Calculated properties

Within PBEsol, orthorhombic C4 Hf1 Nb1 W2 in Cmmm, No. 65 is found to have a K0 of 337 GPa.

trigonal Na2 Sb2 Th1 in P-3m1, No. 164 was studied in PBEsol+D4+SOC (remark: without LO-TO splitting), where its highest Γ-point phonon frequency equals 182 1/cm.

Within r2SCAN, monoclinic Cu1 K1 Mg1 S2 in P2/c, No. 13 (P = 1.5 GPa) is found to have a lattice parameter a of 7.107 Å, a unit-cell parameter b of 5.383 Å, a c-axis length of 6.171 Å, a density of 2.855 g/cm³ and an average nearest-neighbor distance of 2.419 Å.

Within HSE06+D3, orthorhombic S (elemental sulfur) in C222_1, No. 20 (+1.5% (001) biaxial strain) is found to have a longest S–X distance (X = first-shell neighbor) of 2.007 Å and an out-of-plane strain ε⊥ for the (001) orientation of -0.268 %.

monoclinic Hg1 S3 Se1 Zn3 in Pm, No. 6 was studied in vdW-DF3-opt2, where its directionally averaged hole effective mass (harmonic mean) equals 0.212 m₀.

Ba3V2O8 in R-3m (-1.5% biaxial strain in the (0001) plane) was studied in r2SCAN, where its softest optical mode frequency at q = 0 (negative if unstable) equals 48.87 1/cm, its one-third of the trace of the high-frequency dielectric tensor equals 3.720, its long-wavelength index of refraction (isotropic average) equals 1.929 and its linear birefringence (e-ray index minus o-ray index) equals 0.009.

Within r2SCAN, trigonal Cd3 Hg1 Te6 Zn2 in P3m1, No. 156 is found to have an electron effective mass m* of 0.08 m₀.

tetragonal Ga2Te5 (digallium pentatelluride) in I4/m, No. 87 (+2.4% (001) biaxial strain) was studied in r2SCAN, where its lattice parameter a equals 8.338 Å, its c-axis length equals 6.869 Å, its density equals 5.406 g/cm³, its average nearest-neighbor distance equals 2.710 Å, its shortest Ga–X distance (X in the first shell) equals 2.653 Å and its longest Ga–X distance (X = first-shell neighbor) equals 2.653 Å. As measured, unstrained Ga2Te5 (I4/m) has a = 7.913, c = 6.848 Å (X-ray diffraction). As measured, unstrained Ga2Te5 (tetragonal, I4/m) has a density of 5.85 g/cm³.